Computed values

## barium metaniobate (Pmma)
HSE06 results
E$_{onset}$ (α = 10 μm⁻¹): 4.174 eV
optical reflectance for 589 nm light: 15.12 %
refractive index at 589 nm: 2.272
extinction coefficient at 589 nm: 0.000
refractive index at 193 nm: 2.266
extinction coefficient at 193 nm: 1.567

## PbHgS$_{2}$ (P3m1), at 2 GPa
r²SCAN results
hole conductivity effective mass (directional harmonic mean): 0.655 m_0

## antimony telluride (Fmm2)
LDA results
remark: doubtful: the gap is so narrow that the bands may be crossed or inverted
computed direct band gap: 0.042 eV

## C$_{30}$H$_{10}$F$_{6}$N$_{2}$O$_{4}$S$_{2}$ (P2$_{1}$/c), at 2 GPa
HSE06+D3(BJ) results
volume: 9.9 Å³ per atom
measured: C30H10F6N2O4S2 (P21/c) at ambient pressure: volume = 11.15 Å³/atom (296 K, diffraction)